Simulation summary

Within PBEsol, Hf3TiNi6 [Amm2] is found to have an E_f of -0.45 eV per atom. Within PBEsol, tetragonal GaInCu₂Pt₄ [I4/mmm] is found to have an electronic density of states near the Fermi level (within about 0.2 eV) of 0.227 states/eV per atom. Within PBEsol, trigonal Na₂KCl₃ [P3̄m1] is found to have an isotropic shear modulus μ (Hill approximation) of 12.94 GPa, a Hill-averaged Young's modulus of 32.78 GPa, a second-order elastic constant C11 of 38.15 GPa, a second-order elastic constant C12 of 13.79 GPa and a second-order elastic constant C13 of 17.07 GPa. Within PBEsol, monoclinic Mg₂Cd₃Se₃TeS [Cm] is found to have an E_f of -0.79 eV per atom. tetragonal FeNi [P4₂/mmc] (started as P42/mmc) was studied in r2SCAN+rVV10, where its magnetic moment per atom equals 1.77 μ_B/atom. When Fe0.5Ni0.5 (alloy, Fm-3m) is measured, the saturation moment per atom is 1.65 μB (magnetisation). Within EAM (force field), tetragonal CuPt₅Co₄ [P4/mmm] (+2% biaxial strain in the (001) plane) is found to have a strain energy of 4.712 meV/atom and an average in-plane stress (tensile positive) of 2.813 GPa. monoclinic C₇H₄F₂Se [P2₁/m] was studied in r2SCAN+D3(BJ)-ATM (remark: doubtful), where its electron band mass equals 1.69 m_0. tetragonal IrCr₅ [P4/mmm] (at 4 GPa) was studied in MACE-MPA-0 (machine-learned potential), where its V/N equals 12.2 A^3/atom. Within rev-vdW-DF2, rhombohedral MoCu₂I₆ [R3̄] is found to have a magnetic moment per atom of 0.22 μ_B/atom. tetragonal Zn₅RuSc [P4/mmm] (+1.2% biaxial strain in the (001) plane) was studied in r2SCAN+D3(BJ)-ATM, where its V/N equals 16.5 A^3/atom. cubic TiHfYKO₆ [F4̄3m] was studied in PBE0, where its calculated minimum direct band gap equals 4.519 eV. Within HSE06, monoclinic IrLaBa₂O₆ [C2/m] (+1% biaxial strain in the (001) plane, other dimensions held) is found to have a magnetic moment per atom of 0.20 μ_B/atom. Within PET-OMat-S (machine-learned potential), MgCN2 [R-3m] (-1% uniaxial strain along [0001]) is found to have a strain energy of 1.135 meV/atom and an axial stress under uniaxial loading (tensile positive) of -3.171 GPa. Within PET-MAD-S 1.6 (machine-learned potential), tetragonal AlCuS₂ [P4₂/m] is found to have an incompressibility of 14 GPa. In the lab, AlCuS2 (chalcopyrite, I-42d) shows a bulk modulus of 99 GPa. rhombohedral Al₄CdSb₄Se [R3m] (+1.2% uniaxial strain along [11-20]) was studied in TASK, where its reciprocal of the direction-averaged inverse hole effective mass equals 0.280 m_0. Within rVV10, triclinic C₇H₈O₂Te [P1̄] (at 2 GPa) is found to have a calculated energy gap of 1.60 eV. Within r²SCAN, tetragonal AlIr₃ [I4/mcm] (at 15 GPa) is found to have a V/N of 13.5 A^3/atom. Within r²SCAN, cubic NiP₂ [Pa3̄] (on the lattice of PtP2) is found to have a calculated energy gap of 0.00 eV. In the lab, unstrained NiP2 (C2/c) shows an optical gap of 0.73 eV (298 K). Within PBEsol, cubic Co₂Np [Fd3̄m] (+2.25% biaxial strain in the (001) plane, other dimensions held) (remark: doubtful) is found to have a near-E_F spin polarization of 62.39 %. TaW4Mo4 [I4/mmm] was studied in r²SCAN, where its electronic density of states near the Fermi level (within about 0.2 eV) equals 0.443 states/eV per atom, its isotropic shear modulus μ (Hill approximation) equals 138.4 GPa, its Hill-averaged Young's modulus equals 357.7 GPa, its second-order elastic constant C11 equals 509.0 GPa, its second-order elastic constant C12 equals 175.5 GPa and its second-order elastic constant C13 equals 174.9 GPa. cubic BiMnO₃ [Pm3̄m] was studied in r²SCAN (remark: doubtful), where its near-E_F spin polarization equals 37.87 %. Within vdW-DF-cx, powellite (MoCaO₄) is found to have a second-order elastic constant C33 of 127.0 GPa, a second-order elastic constant C44 of 36.24 GPa, a Hill-averaged Poisson ratio of 0.295, a longitudinal sound velocity v_l (polycrystalline) of 5.596 km/s, a S-wave velocity of the polycrystalline material of 3.017 km/s and a Debye temperature from elastic constants of 427.0 K. When it is measured, the C33 is 126 GPa (single crystal, 293 K), the C44 is 36.9 GPa (single crystal, 293 K), the Poisson's ratio is 0.29, the longitudinal speed of sound is 5.601 km/s (tetragonal, single crystal, 298 K, Hill average of single-crystal constants, adiabatic, ultrasonic pulse), the transverse speed of sound is 3.066 km/s (tetragonal, single crystal, 298 K, Hill average of single-crystal constants, adiabatic, ultrasonic pulse) and the Debye temperature is 432.8 K (298 K, from elastic constants, Hill average from single-crystal elastic constants, ultrasonic pulse). Within optB88-vdW, orthorhombic TiO₂ [Ama2] (on the lattice of GeO2) (remark: doubtful) is found to have an electron band mass of 1.50 m_0. In experiments on unstrained TiO2 (anatase, I41/amd), the electron mass is 1 m_e (smallest effective mass, slightly oxygen-deficient). Within HSE06, orthorhombic Zn₃Pt₃Sc₂Zr [Amm2] is found to have an E_f of -0.98 eV per atom.